{"formula": "rock-salt indium monoselenide", "sg": "Fm-3m", "xc": "SCAN", "volume per atom [Å3/atom]": 25.1}
{"formula": "B3P2Sb", "sg": "Cmc21", "xc": "DFT (PBEsol)", "volume per atom [Å3/atom]": 13.5}
{"formula": "ordered LaSb0.25P0.75", "sg": "Pm-3m", "xc": "DFT (PBE)", "volume per atom [Å3/atom]": 29.7}
{"formula": "ferric titanate (Fe2TiO5)", "sg": "Cmc2_1", "case": "-3% uniaxial strain along [100]", "xc": "PET-OMat-S (machine-learned potential)", "volume per atom [Å3/atom]": 11.7, "measured": "unstrained Fe2TiO5 (C2/c): volume 10.43 Å³/atom (diffraction)"}
{"formula": "SnPb2SiGe4", "sg": "Amm2", "case": "+1.5% biaxial strain in the (010) plane", "xc": "DFT-LDA", "volume per atom [Å3/atom]": 27.0}
{"formula": "Al2 B1 La1", "sg": "P6_222", "case": "-2% uniaxial strain along [11-20]", "xc": "PET-OMAD-S (machine-learned potential)", "volume per atom [Å3/atom]": 18.0}
{"formula": "ordered Ba0.5Sr0.5TiO3", "sg": "Amm2", "case": "+1% biaxial strain in the (001) plane", "xc": "PET-OMAD-S+D3(BJ) (machine-learned potential)", "volume per atom [Å3/atom]": 12.1}
{"formula": "ordered SrHf0.5Ti0.5O3", "sg": "Amm2", "xc": "r2SCAN meta-GGA", "volume per atom [Å3/atom]": 13.1}
{"formula": "ordered Sn0.25Si0.25Ge0.5", "sg": "P3m1", "case": "at 3 GPa", "xc": "DFT-LDA", "volume per atom [Å3/atom]": 22.8}
{"formula": "Sr2ZrPbO6", "sg": "P4/mmm", "xc": "MACE-MPA-0 (machine-learned potential)", "volume per atom [Å3/atom]": 15.2}
{"formula": "Ge2 Ta1 Zr1", "sg": "Immm", "xc": "PET-OMat-S (machine-learned potential)", "volume per atom [Å3/atom]": 18.2}
{"formula": "C2 Cr1 Ti1", "sg": "R-3m", "case": "-3.6% uniaxial strain along [0001]", "xc": "PET-OMat-S (machine-learned potential)", "volume per atom [Å3/atom]": 9.1}